Calculated properties

LuMn6Ge6 in P6/mmm by DFT-r2SCAN -> states at the Fermi level per eV per atom of its element (Lu 5d) 0.23, states at the Fermi level per eV per atom of its element (Lu 4f) 0.001, states at the Fermi level per eV per atom of its element (Mn 3d) 0.35, states at the Fermi level per eV per atom of its element (Ge 4s) 0.006, states at the Fermi level per eV per atom of its element (Ge 4p) 0.091
Na2YMnSe4 in P2/m by DFT-r2SCAN -> states at the Fermi level per eV per atom of its element (Y 4d) 0.039, states at the Fermi level per eV per atom of its element (Mn 3d) 0.39, states at the Fermi level per eV per atom of its element (Se 4p) 0.32
LaNi3In6 intermetallic in Pmmn by DFT-r2SCAN -> interband ε2 (0.5 eV) 66, interband ε2 (0.75 eV) 35, interband ε2 (1 eV) 28, interband ε2 (1.25 eV) 29, interband ε2 (1.5 eV) 26, interband ε2 (2 eV) 20
NiAg2TeO6 in P-1 by r²SCAN+U -> elastic constant (C44) 54.2 GPa, elastic constant (C55) 64.4 GPa, elastic constant (C66) 27.5 GPa, elastic constant (C14) 10.0 GPa, elastic constant (C15) 6.5 GPa, elastic constant (C16) 6.0 GPa
cesium silver ytterbium chloride Cs2AgYbCl6 in Fm-3m by r²SCAN+rVV10 -> formation energy -2.13 eV per atom
Sr2CrNpO6 in P-1 by r²SCAN+U -> nearest neighbours (Cr–O) 2.00 Å, nearest neighbours (Np–O) 2.12 Å, nearest neighbours (Sr–O) 2.53 Å
LaRhPt2Ga4 intermetallic in R-3m by DFT-r2SCAN -> mean Bader charge (La) 1.53 e, mean Bader charge (Rh) -0.55 e, mean Bader charge (Pt) -1.24 e, mean Bader charge (Ga) 0.38 e
sodium indium uranium chloride Na2InUCl8 in P2/m by r²SCAN+U -> sizes of spin moments (with spin-orbit coupling, U) 2.58 μB, net spin moment (with spin-orbit coupling) 2.90 μB per formula unit
t-aluminum trifluoride by DFT-r2SCAN -> shear modulus 77.7 GPa, Young's modulus 191 GPa, Poisson ratio 0.23, density 2.98 g/cm³, hydrostatic bulk modulus 118 GPa, universal anisotropy index 0.02; vs experimental value: AlF3 (R-3c): bulk modulus 53.06 GPa (powder, 295 K, diamond-anvil X-ray diffraction); AlF3 (trigonal, R-3c): density 3.1 g/cm³
strontium gallium tungsten oxide SrGaWO5 in C2/c by r²SCAN+U shifted to the HSE06 gap -> refractive index at long wavelengths 2.18, electronic permittivity 4.73, refractive index at 589 nm 1.86, birefringence at long wavelengths 0.346, birefringence at 589 nm 0.804, onset of direct absorption at 1 per μm 1.51 eV
CuGdBaTe2Se in Cmcm by DFT-HSE06 -> computed least direct gap 1.69 eV, computed band gap with spin-orbit coupling 1.07 eV
NiSnS2O8 in C2/m by DFT-HSE06 -> sizes of the largest moments within atomic spheres (Ni) 1.75 μB
Ca2MnGa3 intermetallic in P63/mmc by DFT-r2SCAN -> states at the Fermi level per eV per atom of its element (Ca 3d) 0.25, states at the Fermi level per eV per atom of its element (Mn 3d) 0.35, states at the Fermi level per eV per atom of its element (Ga 4s) 0.039, states at the Fermi level per eV per atom of its element (Ga 4p) 0.24
Y3Mn2Ga9 intermetallic in Immm by DFT-r2SCAN -> magnetic moment 0.00 μB per atom
trichloroethane in Pnma by r²SCAN+rVV10 -> mean Bader basin volume (C) 7.9 Å³, mean Bader basin volume (H) 6.4 Å³, mean Bader basin volume (Cl) 29.0 Å³
In2Ti4ON in P-3m1 by DFT-r2SCAN -> bulk modulus 152 GPa